1. LaYO3 (P6/mmm): hybrid DFT (HSE06) theoretical E_g 3.17 eV
2. CrMnAl2 (#99), (110) surface plane, 4.1 Å thick film: PBEsol+SOC theoretical E_g 0.00 eV
3. Rh8Al (I4/mmm), (110) surface, 11.3 Å film: hybrid DFT (HSE06) theoretical E_g 0.00 eV
4. TiTaWRu (#99): hybrid DFT (HSE06) theoretical E_g 0.00 eV
5. La6PtSe5 (#12): r2SCAN+SOC theoretical E_g 0.00 eV
6. RbKS (#62), (010) surface plane, 9.9 Å thick film: hybrid DFT (HSE06) theoretical E_g 2.48 eV
7. Hf2ZrNi (P4/mmm), (110) surface, 8.9 Å film: HSE12 theoretical E_g 0.00 eV
8. CaScPt2Ga2 (#164), (11-20) surface plane, 6.6 Å thick film: hybrid DFT (HSE06) theoretical E_g 0.00 eV
9. TiNbMoZn (#99), (110) surface plane, 4.6 Å thick film: DFT (PBEsol) theoretical E_g 0.00 eV
10. MgY2 (Cmcm), (001) surface, 10.8 Å film: hybrid DFT (HSE06) theoretical E_g 0.00 eV
11. HfTiMoNi (P4mm), (110) surface, 9.0 Å film: hybrid DFT (HSE06) theoretical E_g 0.00 eV
12. Sc5GaN6 (#12), (010) surface plane, 9.4 Å thick film: DFT (r2SCAN) theoretical E_g 1.32 eV
13. YHOS (#11), (010) surface plane, 9.7 Å thick film: r2SCAN+D3(BJ)-ATM theoretical E_g 3.20 eV
14. Zr2TaSe6 (#12), two-dimensional crystal, 1 layer thick: DFT-LDA theoretical E_g 0.00 eV
15. CoPd2PtSe6 (R-3): hybrid DFT (HSE06) theoretical E_g 0.00 eV
16. Y4AuAl3 (#123), (110) surface plane, 12.6 Å thick film: DFT (PBEsol) theoretical E_g 0.00 eV
17. TaVMo (#129): DFT (r2SCAN) theoretical E_g 0.00 eV
18. Zn6InGa8 (#148), (0001) surface plane, 9.4 Å thick film: hybrid DFT (HSE06) theoretical E_g 0.00 eV
19. Sc2Pt3Sn (#164), (10-10) surface plane, 11.9 Å thick film: hybrid DFT (HSE06) theoretical E_g 0.00 eV
20. Y4AgAl3 (#123), (110) surface plane, 5.0 Å thick film: hybrid DFT (HSE06) theoretical E_g 0.00 eV
21. La3Al3Si (#44), (010) surface plane, 8.8 Å thick film: r2SCAN+SOC theoretical E_g 0.00 eV
22. ordered In0.5Ga0.5P (#156), (11-20) surface plane, 8.0 Å thick film: DFT (PBEsol) theoretical E_g 1.63 eV; vs expt.: In0.5Ga0.5P (phase not stated): band gap 1.83 eV (p-type)
23. LaYSeS (R3m): rVV10 theoretical E_g 0.00 eV
24. Ge2HfTiO6 (R3m), (11-20) surface, 11.2 Å film: HISS theoretical E_g 2.62 eV
25. Cu2SiS3, (010) slab, thickness: approx. 11 Å, indexing: ordered cell, substitution: O for outermost S: HSEsol theoretical E_g 1.38 eV
26. Co2PtNi2 (#139), (110) surface plane, 5.5 Å thick film: DFT (PBEsol) theoretical E_g 0.00 eV
27. ScNi (#221), (110) surface plane, 4.4 Å thick film: DFT (r2SCAN) theoretical E_g 0.00 eV
28. Bi2Se2Te (#71), (010) surface plane, 8.7 Å thick film: hybrid DFT (HSE06) theoretical E_g 0.81 eV; vs expt.: bulk Bi2Se2Te (alloy, R-3m): band gap 0.25 eV (ARPES at 10-80 K)
29. LiBa2AgP2 (#187), (11-20) surface plane, 4.4 Å thick film: rev-vdW-DF2 theoretical E_g 0.55 eV
30. Y2Pd12BiSb (I4/mmm): BEEF-vdW theoretical E_g 0.00 eV
31. Ba2Sr4Bi3O2 (#139), (100) surface plane, 7.6 Å thick film: HSEsol theoretical E_g 0.00 eV
32. MnRhCoGa (#216), (110) surface plane, 6.2 Å thick film: hybrid DFT (HSE06) theoretical E_g 0.00 eV